DFT results

| Crystal | Symmetry | Case | Method | Remark | Calculated band gap [eV] | observed |
|---|---|---|---|---|---|---|
| GeSi2O6 | C222 | - | LDA | - | 4.58 | - |
| hexagonal Ir-Cu-Al compound IrCuAl₆ | P-6m2 | - | PBEsol | - | 0.00 | - |
| delafossite CrCuO₂ | - | at 6 GPa | optB88-vdW | doubtful: the cell isn't fully relaxed | 0.00 | CrCuO2 (R-3m) at ambient pressure: band gap 3.2 eV |
| orthorhombic lead tin titanium oxide (Pb₂SnTiO₆) | Pmm2 | - | r2SCAN+rVV10 | - | 2.34 | - |
| BSb | - | two-dimensional (2D) nanosheet | HSE06@PBE | - | 0.60 | - |
| TiCu | P-6m2 | at 1.5 GPa | LDA | - | 0.00 | - |
| ε-FeSi | P2₁3 | at 2 GPa | LDA | doubtful: the gap is so narrow that the bands may be crossed or inverted | 0.11 | FeSi (cubic B20, P213) at ambient pressure: band gap 0.07 eV (single crystal, infrared reflectivity) |
| monoclinic ordered GeS₀.₂₅Se₀.₇₅ | Pm | +0.5% biaxial strain in the (001) plane | vdW-DF-cx | - | 0.85 | GeS0.25Se0.75 (alloy, Pnma): band gap 1.27 eV (nanostructure, diffuse reflectance) |
| TaSi5Ge6 | Pmm2 | - | PBE | - | 0.00 | - |
| orthorhombic Co-Pt-Ni compound Co₂PtNi | Cmmm | -2.25% uniaxial strain along [001] | vdW-DF-C09 | - | 0.00 | - |
| orthorhombic HfGeO₄ | Pmmm | at 5 GPa | GLLB-SC | - | 3.49 | - |
| orthorhombic Au-Zn-Sn compound AuZn₂Sn₂ | Ccc2 | - | PBE+D3(BJ) | - | 0.00 | - |
| tungsten sulfide (WS₂) | - | two-dimensional (2D) nanosheet | HSE06@PBE | - | 2.34 | - |
| monoclinic magnesium tin zinc oxide (MgSnZn₂O₄) | C2/m | at 8 GPa | PBE | - | 0.80 | - |
| trigonal W₂NbC₂N | P3m1 | +2% biaxial strain in the (0001) plane | LDA | - | 0.00 | - |
| tetragonal barium sulfide (BaS₂) | I4/mmm | - | LDA | - | 1.06 | BaS2 (C2/c): band gap 2.7 eV (film, 295 K, optical transmission) |
| gallium selenide (GaSe) | - | two-dimensional (2D) nanosheet, +2.25% biaxial strain in its plane | PBE0@PBE | - | 2.92 | - |
| monoclinic ordered Sn₀.₂₅Si₀.₇₅O₂ | C2/m | +2% uniaxial strain along [010], other dimensions held | LDA | - | 2.69 | - |
| 2H-WSe₂ | - | - | LDA (VWN) | - | 0.93 | band gap 1.2 eV (2H, bulk, indirect) |
| tetragonal BaNa₄S₂Br₂ | P4/mmm | - | GW (G0W0@PBE) | - | 3.86 | - |
| hexagonal ordered W₀.₂₅Mo₀.₇₅C | P6₃/mmc | -1.2% biaxial strain in the (0001) plane | SCAN | - | 0.00 | - |
| LiZnAuSn | F-43m | at 1.5 GPa | r2SCAN | - | 0.00 | - |
| monoclinic WCSe | C2/m | on the lattice of WCS | PBE | - | 0.00 | - |
| cubic WO₃ | - | - | r2SCAN | - | 0.58 | WO3 (P21/c): band gap 2.68 eV (bulk) |